B1 strontium telluride by PET-MAD, Reuss's bound at 300 K, on a structure that the potential relaxed and DFT didn't => bulk modulus K 34 GPa [measured: bulk modulus = 40 GPa]
full-Heusler Ni$_{2}$TiIn by HSEsol => spin magnetic moment of Ni 0.00 μB, spin magnetic moment of Ti 0.00 μB
RbY(TeO$_{3}$)$_{2}$ (No. 62) by PBEsol => lattice parameter a 13.558 Å, lattice parameter b 6.058 Å, lattice constant c 8.655 Å [measured: a = 13.728, b = 6.041, c = 8.632 Å (298 K, diffraction, on the paper's own axes)]
chalcopyrite silver aluminium selenide (No. 122) by r²SCAN0 => cell volume per atom 24.5 A^3/atom [measured: volume = 23.83 Å³/atom (diffraction)]
thorium oxytelluride (No. 129) by B3LYP (remark: it relaxed far from the starting structure) => cell volume per atom 38.9 A^3/atom [measured: volume = 21.47 Å³/atom (diffraction)]
rhombohedral perovskite cesium germanium triiodide by AM05 => lattice parameter a 8.393 Å, lattice constant c 10.707 Å [measured: a = 8.358, c = 10.61 Å (293 K, diffraction)]
Ni$_{2}$MnIn (No. 225) by optB88-vdW => spin magnetic moment of Ni 0.32 μB, spin magnetic moment of Mn 3.50 μB [measured: ordered moment = 0.2 μB (for Ni, 50 K, neutron powder diffraction), ordered moment = 3.7 μB (for Mn, 15 K, XMCD)]
Bi$_{7}$O$_{5}$F$_{11}$ (No. 5), single point on the r2SCAN geometry by QSGW => calculated bandgap 7.27 eV [measured: band gap = 4.05 eV (UV-vis diffuse reflectance)]
marcasite-type ruthenium diphosphide, single point on the r2SCAN geometry by r²SCAN0 => calculated minimum direct band gap 2.62 eV
Ba$_{2}$HgS$_{5}$ (No. 62) by revPBE+D3 => cell volume per atom 26.8 A^3/atom [measured: volume = 27.67 Å³/atom (293 K, diffraction)]
β-sodium ferrite by r²SCAN+D3 => lattice parameter a 5.641 Å, lattice parameter b 7.053 Å, lattice constant c 5.342 Å [measured: a = 5.672, b = 7.136, c = 5.377 Å (diffraction, on the paper's own axes)]
tetratitanium heptoxide (No. 2) by BEEF-vdW => E$_{f}$ -2.98 eV per atom [measured: formation enthalpy = -3404.5 kJ/mol, or -3.2078 eV/atom (single crystal, 298.15 K, 3rd law equilibria)]